First-principles data

DFT-r2SCAN predicts that CoPdCu2N (P4/mmm) ((001) plane strained biaxially by -3%) has a volume of 11.0 Å³/atom.
DFT-PBEsol gives ScNi2Si2 (Fmmm) a volume of 13.6 Å³/atom.
SOGGA predicts that MgBeAsH (P3m1) has a volume of 12.6 Å³/atom.
DFT-r2SCAN gives SnGe2STe2 (P3m1) (P = 1 GPa) a volume of 26.5 Å³/atom.
PBEsol+D3(BJ) gives SrBi2O4 (R-3m) a volume of 18.7 Å³/atom.
WC predicts that Li7O2I3 (I4/mmm) has a volume of 16.4 Å³/atom.
DFT-r2SCAN gives FePt5 (Cmmm) a volume of 14.9 Å³/atom.
B3LYP+SOC predicts that BaSrCdSb2 (Cm) has a volume of 38.1 Å³/atom.
MS-PBEl predicts that Ba3SrGa4Si4 (P-6m2) has a volume of 26.3 Å³/atom.
Measurements on GaP (F-43m) find a volume of 20.24 Å³/atom (diffraction). r2SCAN+D3(BJ) predicts that GaP (P4_2/mnm) has a volume of 21.4 Å³/atom.
Experiment gives AsCu3 (P-3c1) at ambient pressure a volume of 13.48 Å³/atom (diffraction). DFT (LDA) predicts that AsCu3 (Pm-3m) (P = 3 GPa) has a volume of 12.0 Å³/atom.
r2SCAN+D3(BJ) predicts that Sc3BrCl2I6 (Cm) has a volume of 42.1 Å³/atom.
r2SCAN+rVV10 predicts that MgCa2F6 (P-31m) has a volume of 13.2 Å³/atom.
DFT-r2SCAN gives CaY2SnO6 (R3) ((10-10) plane strained biaxially by +4.5%) a volume of 14.6 Å³/atom.
rev-vdW-DF2 gives AlB2N3 (Cm) (P = 10 GPa) a volume of 8.3 Å³/atom.
DFT-PBEsol predicts that YCuOSe (P4/nmm) (P = 5 GPa) has a volume of 15.1 Å³/atom.
rev-vdW-DF2 predicts that Pb2ZnI6 (P-31m) has a volume of 41.4 Å³/atom.
PET-OMat-S (machine-learned potential) gives GaInSSe (R3m) a volume of 23.6 Å³/atom.
rMS-RPBEl predicts that LaCuAl2Ga (I4mm) ((001) plane strained biaxially by -1.5%) has a volume of 19.1 Å³/atom.
DFT-HSE06 gives Au2Ag8InSb (C2/m) (at 10 GPa) a volume of 17.0 Å³/atom.
In experiments on unstrained InVO4 (Cmcm), the volume is 13.53 Å³/atom (diffraction). DFT-PBEsol gives orthorhombic InVO4 ((100) plane strained biaxially by -1.5%) a volume of 13.3 Å³/atom.
DFT (LDA) predicts that Ga2SSe2 (I4_1md) has a volume of 26.2 Å³/atom.
HSE06+D3(BJ) gives AgYTe2 (R3m) a volume of 33.4 Å³/atom.
HISS+SOC predicts that HfTiGe4 (Amm2) ((001) plane strained biaxially by -2.4%) has a volume of 16.1 Å³/atom.
r2SCAN+rVV10 gives Ca4AlGa3O10 (Fmm2) a volume of 12.0 Å³/atom.
LAK predicts that MoZnAl2 (I-4m2) has a volume of 14.9 Å³/atom.
PET-MAD-S 1.6 (machine-learned potential) gives HfTaMo4 (Cmmm) a volume of 16.9 Å³/atom.
In the lab, unstrained CdS (F-43m) shows a volume of 24.81 Å³/atom (diffraction). r2SCAN+D4 gives CdS (P4_2/mnm) (uniaxial strain ∥ [110]: -2.4%) a volume of 26.1 Å³/atom.
DFT-PBEsol predicts that K2Li4BiSb (Pmm2) has a volume of 27.6 Å³/atom.
DFT-PBEsol predicts that YZnPO (P4/nmm) has a volume of 15.8 Å³/atom.
DFT-PBEsol predicts that Ba2AgCuAs2 (P-6m2) has a volume of 25.6 Å³/atom.
DFT-PBEsol predicts that ZrPdSi (Pnma) has a volume of 16.1 Å³/atom.